Computed values

With r²SCAN, we obtain for alpha-As2Te3 a lattice constant a of 15.045 Å, a cell parameter along the b axis of 4.029 Å, a c-axis lattice parameter of 10.179 Å and a unit cell parameter beta of 94.01 °. In the lab, it shows a = 14.342, b = 4.016, c = 9.89 Å (300 K, powder X-ray diffraction, on the paper's own axes).

Calculations on cubic GaMo4S8 with optB86b-vdW yield an E_form of -0.86 eV/atom.

With r2SCANh, we obtain for CrOCl (space group Pmmn) a spin magnetic moment μ_S on the chromium atom of 2.46 μ_B.

With LC-ωPBE, we obtain for α-Al2O3 (space group R-3c) (on the r2SCAN structure) a calculated min. direct gap of 13.92 eV. As measured, it has a band gap of 8.8 eV (α, direct).

Calculations on elpasolite Cs2AgInCl6 with revPBE yield an atomic volume of 32.5 Å³/atom. In experiments on it, the volume is 28.68 Å³/atom (213 K, diffraction).

Calculations on HfAu2 (space group I4/mmm) with r2SCAN+rVV10 yield an atomic volume of 18.1 Å³/atom.

With LAK, we obtain for Cr2N (space group P-31m) an atomic volume of 10.9 Å³/atom. As measured, it has a volume of 9.97 Å³/atom (diffraction).

Calculations on CdI2-type VCl2 with revPBE (remark: it relaxed far from the starting structure) yield a spin magnetic moment μ_S on the vanadium atom of 2.40 μ_B.

Calculations on HfRh (space group Pm-3m) with r2SCAN+D3 yield an E_form of -0.88 eV/atom. In experiments on it, the formation enthalpy is -0.9929 eV/atom (experimental value quoted from Topor and Kleppa).

Calculations on hexagonal perovskite Ba3MgSb2O9 with r2SCAN+rVV10 yield a lattice constant a of 5.833 Å and a c-axis lattice parameter of 14.401 Å. Measurements on it find a = 5.844, c = 14.409 Å (diffraction).

Calculations on MgTe2O5 (space group Pbcn) with HSEsol yield a lattice constant a of 7.235 Å, a cell parameter along the b axis of 10.613 Å and a c-axis lattice parameter of 5.894 Å. Experiment gives it a = 7.239, b = 10.658, c = 5.988 Å (295 K, diffraction, on the paper's own axes).

With optB86b-vdW, we obtain for cubic NiCr2O4 an E_form of -1.74 eV/atom. Experiment gives it a formation enthalpy of -1375.7 kJ/mol, or -2.0369 eV/atom (cubic, 298 K).

With GGA-PBE, we obtain for antifluorite Li2Se (space group Fm-3m) a calculated E_gap of 2.98 eV.

With rVV10, we obtain for Al2SiO4(OH)2 (space group Pnma) a compression modulus of 151 GPa.

With revPBE, we obtain for β-AgI (space group P63mc) a lattice constant a of 4.769 Å and a c-axis lattice parameter of 7.802 Å. Experimentally, it has a = 4.58, c = 7.49 Å (hexagonal, X-ray diffraction).

Calculations on CaTiSiO5 (space group C2/c) with r2SCAN+D4 yield an elastic stiffness coefficient c33 of 260 GPa, an elastic stiffness coefficient c44 of 53.1 GPa and an elastic stiffness coefficient c66 of 71.2 GPa.

Calculations on defect chalcopyrite HgGa2S4 with GGA-PBEsol yield an E_form of -0.57 eV/atom.

Calculations on wurtzite CuH with optB86b-vdW yield an E_form of 0.14 eV/atom. As measured, CuH (P63mc) has a formation enthalpy of 5.1 kcal/mol, or 0.111 eV/atom (298 K).

Calculations on Eu2ZnGe2OS6 (space group P-421m) with r²SCAN yield a cohesive energy of 4.26 eV/atom.

With PET-OMATPES (a learned potential that was trained on r2SCAN), at its own relaxed structure and not DFT's, we obtain for Co2MnSn (space group Fm-3m) an E_form of -0.20 eV/atom. As measured, it has a formation enthalpy of -62.5 kJ/mol (give or take 0.029, at 298 K, by direct synthesis calorimetry).

Calculations on NaBrO3 (space group P213) with r2SCAN+D3 yield a compression modulus of 36 GPa. Experimentally, it has a bulk modulus of 30.9 GPa (single crystal, 298 K, from single-crystal elastic constants).

Calculations on C15 ScCo2 with r2SCAN+D4 yield an E_form of -0.28 eV/atom. Measurements on it find a formation enthalpy of -97.49 kJ/mol (powder, direct synthesis calorimetry).

With r2SCAN0, we obtain for rock-salt RbI (space group Fm-3m) (on the r2SCAN+rVV10 structure) a calculated min. direct gap of 5.93 eV. Experimentally, it has a band gap of 6.1 eV (rocksalt).

With SCAN, we obtain for Ba3Dy2P4S16 (space group Pbcn) an E_form of -1.39 eV/atom.